Computed values

GFN1-xTB (tight binding) predicts that W5S6Se4 [Cm] (under biaxial strain of -2.4% in the (001) plane) has a hole effective mass (harmonic mean over directions) of 0.624 m₀, a ΔE vs. the undeformed cell of 9.188 meV atom⁻¹ and a direction-averaged in-plane stress σip (positive for tension) of -3.803 GPa. BLYP gives Nb2MoVO8 [Pm] (uniaxial strain ∥ [100]: +1%) a magnetic moment per atom of 0.15 Bohr magnetons per atom. SevenNet-0 (machine-learned potential) predicts that In2GaAlS6 [R3] has a compression modulus of 64 GPa. DFT (PBEsol) gives Cd2STe [P3m1] a lattice parameter a of 4.338 angstrom, a c-axis length of 7.125 angstrom, a density of 5.499 g/cc, a mean nearest-neighbour distance of 2.592 angstrom, a shortest bond length from Cd to its first coordination sphere of 2.513 angstrom and a maximum first-shell bond length around cadmium of 2.804 angstrom. hybrid DFT (HSE06) gives a sheet of LiBiBr4 (+0.5% biaxial strain in its plane) a VBM depth below vacuum of 7.59 eV. PBE+U predicts that Sr6FeNi3O12 [R32] has a magnetic moment per atom of 0.27 Bohr magnetons per atom. DFT (PBEsol) gives calcium nitride chloride (Ca2NCl) [R-3m] (uniaxial strain ∥ [0001]: -2%) a lowest ω_opt(Γ) (< 0 if imaginary) of 140.8 cm^-1 and an average high-frequency dielectric constant of 4.792. GFN1-xTB (tight binding) gives SiGe [P-6m2] (under biaxial strain of -1% in the (10-10) plane) (remark: doubtful: the gap is so narrow that the bands may be crossed or inverted) a computed Eg (direct) of 1.078 eV. PET-MAD-S 1.6 (machine-learned potential) gives NaY2ScS4 [C2/m] (uniaxial strain ∥ [010]: +1.5%) a ΔE vs. the undeformed cell of 1.266 meV atom⁻¹ and a uniaxial stress σ (positive in tension) of 1.284 GPa. DFT (PBEsol) predicts that In6P5As [C222] (under biaxial strain of +3% in the (001) plane) has a ΔE vs. the undeformed cell of 11.45 meV atom⁻¹ and a direction-averaged in-plane stress σip (positive for tension) of 2.356 GPa. revPBE predicts that ZrTi4N5 [I4/m] (under biaxial strain of +1% in the (001) plane) has a density of states N(E) averaged over approximately EF ± 0.2 eV of 0.440 states/eV per atom. PET-OMat-S (machine-learned potential) gives magnesium monosulfide (MgS) [F-43m] an average volume per atom of 23.1 Å³ per atom. Experimentally, MgS (Fm-3m) has a volume of 17.61 Å³/atom (diffraction).